{"compound": "NbRh intermetallic", "space_group": "#123", "system": "platinum-for-rhodium substitution (Pt_{Rh}), site fraction 1/16", "method": "HSE06 hybrid DFT", "density of states within about 0.4 eV of the Fermi level [states/eV per atom]": 0.698}
{"compound": "zinc chromium aluminum oxide (Zn2CrAl3O8)", "space_group": "#166", "system": "neutral antisite zinc on the aluminum sublattice (Zn_{Al}), calculated in a cell of 28 atoms", "method": "r2SCAN meta-GGA", "mean outward shift of the defect site's first shell of neighbours [Å]": 0.129, "largest shift of a host atom [Å]": 0.190}
{"compound": "RbGeO6I", "space_group": "#149", "method": "r2SCAN meta-GGA", "computed smallest direct gap [eV]": 3.555}
{"compound": "WMoGe2Si2", "space_group": "Amm2", "system": "Zr substituting for W, 1 in 6", "method": "SCAN+rVV10", "density of states within about 0.4 eV of the Fermi level [states/eV per atom]": 0.228}
{"compound": "aluminum selenide (Al5Se8)", "space_group": "#216", "method": "r2SCAN meta-GGA", "density of states within about 0.4 eV of the Fermi level [states/eV per atom]": 0.440}
{"compound": "yttrium scandium aluminum nitride (Y2Sc2AlN5)", "space_group": "#12", "system": "(100) facet, film thickness 9.4 Å", "method": "r2SCAN+SOC", "surface energy [J/m2]": 2.99}
{"compound": "ordered Cd0.75Hg0.25S0.75Se0.25", "space_group": "#8", "method": "Stillinger-Weber (force field)", "remark": "without LO-TO splitting", "top optical phonon [cm-1]": 368}
{"compound": "tungsten aluminum oxide (WAlO4)", "space_group": "#65", "method": "r2SCAN+SOC", "volume [Å³/atom]": 9.9, "measured": "WAlO4 (C2/m): volume = 9.78 Å³/atom (diffraction)"}